DFT results

| crystal | system | experiment | method | computed E$_g$^dir [eV] |
|---|---|---|---|---|
| R-niobium(V) oxide | +2% uniaxial strain along [100], other dimensions held | unstrained Nb2O5 (orthorhombic T-phase, Pbam): band gap = 3.42 eV (powder, UV-vis spectroscopy) | rSCAN | 3.116 |